| Compound | Symmetry | Case | Method | Remark | Result | experiment |
|---|---|---|---|---|---|---|
| RbIrS2 | R3m | - | DFT-r2SCAN | - | computed Eg (direct) 1.630 eV | - |
| Ga6P2As3Sb | P-4m2 | +1% biaxial strain in the (001) plane | DFT-HSE06 | - | computed Eg (direct) 1.198 eV; E(ε) − E(0) 1.753 meV per atom; average in-plane stress (tensile positive) 1.210 GPa | - |
| chalcopyrite CuGaSe2 | - | +0.75% biaxial strain in the (110) plane | HSEsol | - | computed Eg (direct) 1.359 eV; E(ε) − E(0) 1.063 meV per atom; average in-plane stress (tensile positive) 0.645 GPa | unstrained CuGaSe2 (chalcopyrite, I-42d): band gap 1.63 eV (298 K) |
| antifluorite Mg2Si | - | +1.5% biaxial strain in the (110) plane | PBEsol+D3(BJ) | doubtful: the gap is so narrow that the bands may be crossed or inverted | computed Eg (direct) 1.903 eV | unstrained Mg2Si (antifluorite, Fm-3m): smallest direct gap 2.27 eV (E0 transition at k = 0, tentative assignment, electroreflectance) |
| Al5Sb3Se3 | Pmm2 | - | r²SCAN-L | - | computed Eg (direct) 1.053 eV | - |
| KNa2P | Pmmn | - | DFT (LDA) | - | computed Eg (direct) 0.354 eV | - |
| Sr2Sb2O2S3 | C2/m | -1.2% biaxial strain in the (001) plane | DFT-HSE06 | - | computed Eg (direct) 1.805 eV | unstrained Sr2Sb2O2S3 (P21/c): band gap 2.44 eV (powder, diffuse reflectance) |
| Ca3BN3 | P4/mmm | - | DFT-PBEsol | - | computed Eg (direct) 0.515 eV | - |
| GeSi3 | Pmmn | +1.5% biaxial strain in the (001) plane | DFT (LDA) | - | computed Eg (direct) 0.386 eV | - |
| TiSi2C3 | P3m1 | - | B3PW91 | - | computed Eg (direct) 2.420 eV | - |
| Sn4TiS4Se6 | P3m1 | - | HSE06+D3(BJ) | - | computed Eg (direct) 1.104 eV | - |
| SiC | Pnnm | - | DFT (LDA) | - | computed Eg (direct) 1.701 eV | SiC (cubic, F-43m): smallest direct gap 6.0 eV (300 K) |